Hf2PtS2Se4 (P3m1) by rev-vdW-DF2 -> calculated widest gap near the Fermi level 0.275 eV
ordered Mg₀.₂₅Zn₀.₇₅O (P3m1), Au atom occupying a Mg lattice site, 1 out of 4 by HSE -> calculated widest gap near the Fermi level 1.133 eV, calculated gap between filled and empty levels 0.000 eV, net spin moment of the cell 1 μB, largest spin moment on one atom 0.352 μB; vs observed: Mg0.25Zn0.75O (alloy, P63mc): band gap = 3.83 eV (film, optical absorption)
marcasite iron(II) disulfide (Pnnm) by HSE -> calculated widest gap near the Fermi level 2.436 eV, calculated gap between filled and empty levels 2.436 eV
ordered MoSSe₀.₅Te₀.₅ (P3m1) by rev-vdW-DF2 -> calculated widest gap near the Fermi level 0.363 eV, calculated gap between filled and empty levels 0.363 eV
CdHgZnS₃ (P3m1), ε_biaxial = +2%, strain plane (0001) in the ordered-cell basis by HSE -> calculated widest gap near the Fermi level 1.453 eV, calculated gap between filled and empty levels 1.453 eV
ZnAlInSe₄ (I4̄), neutral Al on the In site, calculated in a cell of 35 atoms by HSE06@PBE -> calculated widest gap near the Fermi level 2.607 eV, calculated gap between filled and empty levels 2.607 eV
silicon carbide (Amm2), Ga atom occupying a Si lattice site (next to 4 C), 1 in every 16, with +3% equibiaxial strain parallel to (001) in the ordered crystal's frame by SCAN -> calculated widest gap near the Fermi level 0.720 eV, calculated gap between filled and empty levels 0.000 eV; vs observed: undoped SiC (hexagonal, c = 1.5117 nm, P63mc): band gap = 2.86 eV (300 K)
ordered W₀.₂₅Mo₀.₇₅SSe (Cm), neutral missing S atom (site 3 of 4), calculated in a cell of 24 atoms by optB88-vdW -> calculated widest gap near the Fermi level 0.261 eV, calculated gap between filled and empty levels 0.261 eV
ordered Sn₀.₂₅Ge₀.₇₅Te₀.₂₅Se₀.₇₅ (Pm) by r²SCAN -> calculated widest gap near the Fermi level 0.855 eV, calculated gap between filled and empty levels 0.855 eV
ordered Mo₀.₅W₀.₅STe (P3m1) by r2SCANh -> calculated widest gap near the Fermi level 0.940 eV, calculated gap between filled and empty levels 0.940 eV
ordered In₀.₄Ga₀.₂Al₀.₄P (Cm) by GGA-PBEsol -> calculated widest gap near the Fermi level 1.106 eV, calculated gap between filled and empty levels 1.106 eV
ordered GaAs₀.₅P₀.₅ (P4̄m2), neutral Ga on the P site, calculated in a cell of 32 atoms by GGA-PBE -> calculated widest gap near the Fermi level 0.347 eV, calculated gap between filled and empty levels 0.000 eV; vs observed: undoped GaAs0.5P0.5 (alloy, F-43m): band gap = 2.0 eV (300 K)
ordered Sc₀.₅Ga₀.₅N (R3̄m), neutral missing Ga atom, calculated in a cell of 28 atoms by HSE -> calculated widest gap near the Fermi level 2.264 eV, calculated gap between filled and empty levels 0.000 eV, largest spin moment on one atom 0.342 μB
calcite-type gallium borate, neutral B on the Ga site, calculated in a cell of 40 atoms by HSE06@PBE -> calculated widest gap near the Fermi level 5.203 eV, calculated gap between filled and empty levels 5.203 eV
GaAl7N8 (Cm), neutral Al vacancy (site 6 of 7), 32-atom cell by HSE (remark: doubtful: the moment doesn't fit the electron count, so bands are partly filled on this k-mesh) -> calculated widest gap near the Fermi level 2.211 eV, calculated gap between filled and empty levels 0.000 eV, net spin moment of the cell 2 μB, largest spin moment on one atom 0.528 μB
zirconium nitride bromide, S atom occupying a Br lattice site in a sheet, 25% S doping by GGA-PBE -> calculated widest gap near the Fermi level 1.571 eV, calculated gap between filled and empty levels 0.000 eV